We ran PBE on LaPd₂Ge₂ (space group I4/mmm, tetragonal) and found that its DOS within ~0.4 eV of EF is 0.585 states/eV per atom.
We ran MACE-MPA-0+D3(BJ) (machine-learned potential) on Sr₆SnGeO₂ (space group P4/mmm, tetragonal) ((1+1) SL) and found that its cell volume per atom is 25.7 Å^3/atom.
When Pb₄C₂SnGe (space group P3m1, trigonal) ((2+2) SL) is calculated with PBE, the DOS within ~0.4 eV of EF is 0.446 states/eV per atom.
We ran EAM (force field) on TiAu (space group P-3m1) (2 + 2 superlattice) (remark: doubtful: it relaxed to a cell whose proportions differ from the given one's by over 8%) and found that its cell volume per atom is 17.7 Å^3/atom. As measured, TiAu (Pm-3m) has a volume of 17.23 Å³/atom (diffraction).